First-principles data

(010) Sc₆Zr₂N surface (#15); r2SCAN; electron work function: 3.21 eV
tetragonal niobium oxyphosphate; an optimally tuned hybrid with spin-orbit coupling; computed electronic band gap: 5.72 eV
MgCdSe₂ (#122), temperature: 300; Boltzmann equation in r2SCAN; orientationally averaged κ_lat at 300 K from r2SCAN: 5.87 W/m-K; r2SCAN BTE phonon thermal conductivity κ_ph in the direction of poorest heat conduction at 300 K: 5.79 W/m-K; max/min LTC anisotropy at 300 K (DFT-r2SCAN + BTE): 1.02; average phonon linewidth-to-frequency ratio at 300 K from the Boltzmann transport equation with r2SCAN: 1.07 %; relative coherence contribution to the lattice thermal conductivity at 300 K (BTE, r2SCAN): 1.90 %
MgSnSb2 (I-42d); r2SCAN+rVV10; r2SCAN-BTE phonon thermal conductivity at 300 K, maximised over all directions: 8.02 W/m-K
Ni₅O₆ (#12); r2SCAN; formation energy from the elements: -1.10 eV/atom
Sc₄C₂S (#63); Meep, on r2SCAN; 365 nm extinction ratio as a wire-grid polarizer: 21.5 dB; TM transmittance of the wire-grid polarizer at 365 nm: 67 %
Ca₄Se₃ (#166); rev-vdW-DF2; net magnetization: 0.00 μB/atom
(112̄1) MgZn₄Te₅ surface (#156); r2SCAN+rVV10; surface formation energy: 0.45 J/m2
BaAuZn (#194); r2SCAN; net magnetization: 0.00 μB/atom
Ba₃As₂P (#189); phonons at Γ and the response to a field (r2SCAN+rVV10); static relative permittivity supplied to AMSET: 13.0; effective polar-optical-phonon (POP) energy: 22 meV
BaHg₂Tl₂ (#136); r2SCAN+rVV10; net magnetization: 0.00 μB/atom
Mg₃MnS₄ (#215); r2SCAN; minimum optical phonon frequency at q = 0: 110 1/cm
CoAsS (P213); r2SCAN+rVV10; net magnetization: 0.00 μB/atom
tetragonal thallium monoselenide; QSGW with the vertex; QP energy gap at the vertex-corrected QSGW level: 0.76 eV; E_g^dir (QSGW + vertex): 1.46 eV [experiment: band gap = 0.74 eV (298 K), smallest direct gap = 0.99 eV (in the basal plane, polarised optical measurement)]
zinc chromate (ZnCrO₄) (#63), (111) facet, non-spin-polarized; r2SCAN; surface formation energy: 0.54 J/m2
Li₅Tl₂ (#166); the Boltzmann equation for a metal (on r2SCAN's electron-phonon coupling, with PBEsol's spin-orbit correction); electron λ_mfp (300 K, r2SCAN, any SOC correction applied): 6.1 nm; phonon-limited electrical resistivity at 300 K (r2SCAN, including any spin-orbit correction): 24.75 uOhm cm; ρ(300 K) for 8 nm × 8 nm wire (r2SCAN, SOC-corrected where applicable): 36.9 uOhm cm; r2SCAN Drude scattering time τ of electrons at 300 K, including any SOC correction: 7.3 fs; maximum-to-minimum directional resistivity ratio: 1.42; e-ph-limited resistivity at 300 K, minimised over current direction: 22.32 uOhm cm
Sr6SnO8 (Fm-3m); r2SCAN; r2SCAN-BTE phonon thermal conductivity at 300 K, maximised over all directions: 5.39 W/m-K; increase in κ_L from natural abundance to isotopically pure at 300 K in r2SCAN: 0.68 %
PtSbSe (#198); r2SCAN; net magnetization: 0.00 μB/atom
Sn2Te3 (R-3m); optB86b-vdW; formation energy from the elements: -0.21 eV/atom
Y₄N₃ (#166); r2SCAN+rVV10, with independent particles; extinction coefficient k of the film at 365 nm: 0.71; optical constant n of the film at a wavelength of 365 nm: 2.39
samarium metaborate (SmB₃O₆) (#15), gap: HSE06, wavelength: 589, thickness: 500; an independent-particle absorption spectrum (r2SCAN, shifted to HSE06's gap) (remark: 4f levels left out); computed energy of the absorption threshold above the fundamental gap: 0.21 eV; refractive index n (λ = 589 nm): 1.75; birefringence at 589 nm: 0.069
Ag₂CdSiTe₄ (#121), temperature: 900, bands: hse06, carriers: holes, doping: 19; strained cells' levels (r2SCAN, without spin-orbit coupling); deformation potential constant for holes: 2.4 eV
ZnInAsSe (#31); r2SCAN with the gap of HSE06, with independent particles; largest principal refractive index in the long-wavelength limit: 2.95; Wemple–DiDomenico oscillator energy: 3.4 eV
BaCd (Cmcm), (101) surface; r2SCAN+rVV10; surface formation energy: 0.55 J/m2
lanthanum monotelluride (LaTe) (#194); r2SCAN+rVV10; net magnetization: 0.00 μB/atom
Ti3SnO8 (P2); Boltzmann equation in r2SCAN; relative coherence contribution to the lattice thermal conductivity at 300 K (BTE, r2SCAN): 8.00 %; max/min LTC anisotropy at 300 K (DFT-r2SCAN + BTE): 1.69; lattice thermal conductivity along the least conductive direction at 300 K (r2SCAN): 5.64 W/m-K; average phonon linewidth-to-frequency ratio at 300 K from the Boltzmann transport equation with r2SCAN: 2.20 %; average κ_L at 300 K (BTE, r2SCAN): 7.77 W/m-K
Sr₂GaGeP (#11); r2SCAN+rVV10; cell volume per atom: 28.1 Å³/atom
ZnMnTi₂O₆ (#146); HSE06 (remark: without scattering by spins); lattice thermal conductivity κ_a at 300 K (Boltzmann transport, HSE06 hybrid functional): 5.65 W/m-K; lattice thermal conductivity along the b axis at 300 K from the Boltzmann transport equation with HSE06: 5.65 W/m-K; c-axis lattice thermal conductivity at 300 K from the Boltzmann transport equation with HSE06: 4.42 W/m-K; isotropic average of κ_l at 300 K in the absence of isotopic disorder (HSE06 Boltzmann transport calculation): 5.26 W/m-K; highest principal lattice thermal conductivity at 300 K from the Peierls–Boltzmann equation with the HSE06 hybrid functional: 5.65 W/m-K
RbBiS₂ (#166); r2SCAN's bands fitted to HSE06's (with spin-orbit coupling); HSE06+SOC band gap of the bands used: 1.49 eV
Sc2AsSe (R-3m), (10-14) surface; r2SCAN; surface formation energy: 0.63 J/m2
(103) SrRh₂Sb₂ surface (#129); r2SCAN+rVV10; surface formation energy: 1.03 J/m2
BaBi2O4 (C2/m), gap: HSE06, wavelength: 532, pitch: 239, height: 266; r2SCAN with the gap of HSE06, with independent particles; optical constant n of the film at a wavelength of 532 nm: 2.11; extinction coefficient k of the film at 532 nm: 0.00